When wurtzite CdTe in P63mc is calculated with HSE06@PBE, the calculated smallest direct gap is 1.289 eV. When CdTe (P63mc) is measured, the band gap is 1.47 eV (film, UV-Vis absorption).

We ran WC on a 2D sheet of SbInSe2Te (biaxial in-plane strain ε = +2%) and found that its calculated smallest direct gap is 0.213 eV.

When BiInC3N6 in R3c, no. 161 is calculated with LDA, the calculated smallest direct gap is 2.611 eV.

We ran vdW-DF2 on Li4Cl3Br in Cmmm, no. 65 (-1% strain applied along the [100] axis) and found that its calculated smallest direct gap is 5.402 eV.

When Zr2LuYO7 in Imma, no. 74 is calculated with r²SCAN0, the calculated smallest direct gap is 5.220 eV.

When Ge3Si3N8 in Pm, no. 6 (under biaxial strain of +1.6% in the (001) plane) is calculated with HSE06@PBE, the calculated smallest direct gap is 4.778 eV.

When AlN is calculated with PBEsol, the calculated smallest direct gap is 4.282 eV. Experiment gives it a band gap of 6.2 eV (wurtzite, 300 K, direct).

When SrAl2SnO6 in R32 is calculated with HSE06@PBE, the calculated smallest direct gap is 2.257 eV.